First-principles data

γ′-Co₃Ti, -1% biaxial strain in the (110) plane; DFT (PBEsol) (remark: doubtful); net magnetic moment μ 0.09 μB/atom
NiFe (space group R-3m), +1% biaxial strain in the (0001) plane; DFT (PBE); net magnetic moment μ 1.64 μB/atom; vs measured: unstrained Fe0.5Ni0.5 (alloy, Fm-3m): saturation moment per atom 1.56 μB (single crystal, 300 K, disordered, volume magnetization)
bcc Fe (space group Im-3m); r2SCAN meta-GGA; net magnetic moment μ 2.62 μB/atom; vs measured: saturation moment per atom 2.2 μB (bcc)
NbO₈Ti₂V (space group C2/m), at 6 GPa; SCAN; net magnetic moment μ 0.17 μB/atom
CaMn₃O₁₂V₄ (space group Im-3); DFT-LDA; net magnetic moment μ 0.90 μB/atom
GaLuNi (space group Pnma); DFT (PBE); net magnetic moment μ 0.00 μB/atom
Fe₂Mg₂O₇Si (space group P-42₁m); r2SCAN meta-GGA; net magnetic moment μ 0.00 μB/atom
AuErSn (space group F-43m); DFT (PBE); net magnetic moment μ 0.89 μB/atom
Al₁₃Mn₆Pd₇ (space group R-3); DFT (PBE); net magnetic moment μ 0.65 μB/atom
As₂FeO₇Rb₂ (space group Cc); PBE+U; net magnetic moment μ 0.00 μB/atom
CrO₆PdSr₃ (space group C2/c); PBE+U; net magnetic moment μ 0.00 μB/atom
L10 AuNi, spins alternating (110) planes; DFT (PBE); net magnetic moment μ 0.00 μB/atom
NiO₃Sn (space group R-3); AM05; net magnetic moment μ 0.40 μB/atom
Co₂Pd (space group P-3m1), -3% biaxial strain in the (0001) plane; r2SCAN meta-GGA; net magnetic moment μ 1.32 μB/atom
Ru3Ir2Co (space group C2/m), +1% biaxial strain in the (100) plane; DFT-LDA; net magnetic moment μ 0.00 μB/atom
CoCu₂Ni (space group Cm); optB88-vdW; net magnetic moment μ 0.51 μB/atom
EuO₆SrTi₂ (space group I-42m); AM05+U; net magnetic moment μ 0.70 μB/atom
cubic perovskite F₃KMn, spins alternating (111) planes; rev-vdW-DF2+U; net magnetic moment μ 0.00 μB/atom
Sr3CdFe2O6 (space group C2/m); SCAN; net magnetic moment μ 0.63 μB/atom
CdNi2O4 (space group Fd-3m), +1.5% biaxial strain in the (110) plane, other dimensions held; DFT (PBEsol); net magnetic moment μ 0.28 μB/atom
As₂CsO₈V (space group C2/m); PBE+U; net magnetic moment μ 0.00 μB/atom
NaFeAs (space group P4/nmm), -3% biaxial strain in the (001) plane; PW91; net magnetic moment μ 0.00 μB/atom
CuMnN₂Tl (space group P-4m2); DFT (PBEsol); net magnetic moment μ 0.50 μB/atom
KTe₂V (space group R3m); r2SCAN meta-GGA; net magnetic moment μ 0.50 μB/atom
Cr₂PtSe₂Te₄ (space group P3m1), -1.5% biaxial strain in the (0001) plane; rev-vdW-DF2; net magnetic moment μ 0.57 μB/atom
Fe₃NRh (space group Pm-3m), +0.8% biaxial strain in the (111) plane; DFT (PBE); net magnetic moment μ 1.47 μB/atom; vs measured: unstrained Fe3NRh (Pm-3m): net moment 1.66 μB/atom (from the saturation magnetisation)
calcite-type BO₃V; RPBE+U; net magnetic moment μ 0.40 μB/atom; vs measured: net moment 0.362 μB/atom (from static magnetisation)
hcp Co (space group P63/mmc), at 20 GPa; r2SCAN meta-GGA; net magnetic moment μ 1.68 μB/atom; vs measured: Co (hcp, P63/mmc) at ambient pressure: saturation moment per atom 1.7 μB
Fe₃Mn (space group C2/m), +4.5% uniaxial strain along [001], other dimensions held; RPBE; net magnetic moment μ 0.00 μB/atom
Li₂Te₂V (space group P-4m2), on the lattice of Li2VSe2; DFT (PBE); net magnetic moment μ 0.60 μB/atom
FeO₆Pb₂Ta (space group Fm-3m), -2% biaxial strain in the (111) plane; DFT (PBEsol) (remark: doubtful); net magnetic moment μ 0.48 μB/atom
Ba₂CuO₆Tl₂ (space group I4/mmm), +2.25% biaxial strain in the (100) plane; DFT (PBE); net magnetic moment μ 0.01 μB/atom